Simulation summary

Q: What does MACE-MPA-0 (machine-learned potential) give for delta-MgB2H8 ((100) plane strained biaxially by -0.5%)?
A: The strain energy Es is 0.069 meV atom⁻¹ and the avg. in-plane stress (+ = tension) is -0.253 GPa.

Task: estimate the DFT (PBE) result for LuTaO4 [#115] (at 5 GPa).
Answer: lowest q = 0 optical phonon frequency ν_opt (minus sign if imaginary) -152.7 cm⁻¹, one-third of the trace of the high-frequency dielectric tensor 5.888, zero-frequency electronic refractive index (directional average) 2.427 and double refraction (ne − no) -0.267
In the lab, LuTaO4 (M'-type fergusonite, P2/a, P2/c) at ambient pressure shows an electronic permittivity of 4.18 (ceramic, 300 K, infrared reflectivity fit).

Q: What does PBE+U give for LaRh4Co3O12 [#204]?
A: The mean atomic volume is 10.6 Å³ per atom.

Task: estimate the MACE-MPA-0 (machine-learned potential) result for CaZnO2 [#8].
Answer: lowest q = 0 optical phonon frequency ν_opt (minus sign if imaginary) 84.45 cm⁻¹

Task: estimate the DFT (PBEsol) result for CdZn4S5 [R3m] (+0.75% uniaxial strain along [0001]).
Answer: unit-cell edge length a 3.834 angstrom, c lattice constant 47.95 angstrom, volumetric mass density 4.360 g/cm3, nearest-neighbor distance averaged over all atoms 2.342 angstrom, minimum first-shell distance around Cd 2.471 angstrom and maximum distance from Cd to its first-shell neighbors 2.515 angstrom

Task: estimate the DFT (PBEsol) result for HfSi [Pnma] (on the lattice of TiSi).
Answer: N(E) within ~0.2 eV of EF 0.195 states/eV per atom

Task: estimate the HSE06@PBE result for In7GaTeSe7 [#156] (+1.5% shear, axes [11-20] and [1-100]).
Answer: calculated band gap 0.63 eV

Task: estimate the SCAN result for a 2D sheet of WMoS2Te2 (strained +2% along both in-plane axes).
Answer: ionization energy 5.33 eV